Calculated properties

- TiTaMoSi6 in P2, monoclinic: DFT (PBEsol) atomic volume 13.8 Å^3/atom
- ScCu2GaO4 in P-3m1, trigonal: MACE-MPA-0+D3(BJ) (machine-learned potential) atomic volume 12.1 Å^3/atom
- AlBN2 in P3m1, trigonal, (0001) in-plane biaxial strain of -1.5%: PET-OMat-S (machine-learned potential) atomic volume 8.1 Å^3/atom
- Zn6S5Te in P3m1, trigonal: AM05 atomic volume 20.6 Å^3/atom
- In6AlP7 in I-4m2, tetragonal: GFN1-xTB (tight binding) atomic volume 25.7 Å^3/atom
- Co4GeSi3 in P21, at 2.5 GPa: DFT (PBE) atomic volume 11.1 Å^3/atom
- W3MoSe6Te2 in Pmm2: PBE+D3(BJ) atomic volume 21.0 Å^3/atom
- CSiO4 in P321, trigonal: MACE-MPA-0 (machine-learned potential) atomic volume 11.7 Å^3/atom
- Cs2CuF6 in Fm-3m, -3% uniaxial strain along [111]: DFT (PBE) atomic volume 20.9 Å^3/atom; vs measured: unstrained Cs2CuF6 (Fm-3m): volume = 19.41 Å³/atom (diffraction)
- Rb4TiPtBr12 in P-3m1, trigonal, (0001) in-plane biaxial strain of +0.8%: DFT (PBEsol) atomic volume 32.5 Å^3/atom
- Ti3Pd in Pm-3m: MACE-MPA-0 (machine-learned potential) atomic volume 16.3 Å^3/atom
- ZrIr4Zn in F-43m, cubic, pressure: 4.5 GPa: DFT-LDA atomic volume 15.6 Å^3/atom